Compound	Space group	Case	experiment	Functional	Theoretical direct gap E$_{g}$,dir [eV]
wurtzite CuI	-	+1.6% uniaxial strain along [0001], other dimensions held	unstrained CuI (sphalerite, F-43m): band gap 2.95 eV (298 K, direct)	GFN1-xTB (tight binding)	2.652
O$_{4}$TiZr	Pmma, orthorhombic	-4.5% biaxial strain in the (001) plane	unstrained O4TiZr (alloy, Pbcn): band gap 3.65 eV (diffuse reflectance at room temperature)	HSE	4.225
AgLaO$_{7}$Ta$_{2}$	I$\bar{4}$m2, tetragonal	+1% uniaxial strain along [110]	-	GGA-PBE	1.505
antifluorite Li$_{2}$Te	Fm$\bar{3}$m, cubic	at 6 GPa	-	GW (G₀W₀@PBEsol)	5.230
Pb$_{4}$SSe$_{2}$Te	Cm, monoclinic	-	-	r2SCAN+rVV10	0.655
Al$_{5}$N$_{6}$Y	P$\bar{3}$m1, trigonal	-	-	PBE0@PBE	3.207
beta-Si3N4	P63/m	started as P63/m	Si3N4 (c (cubic), Fd-3m): band gap 4.8 eV	HSE06@PBE	5.993
Ge$_{8}$SSe$_{7}$	Cm, monoclinic	+1.6% biaxial strain in the (001) plane	-	HSE06@PBE	1.562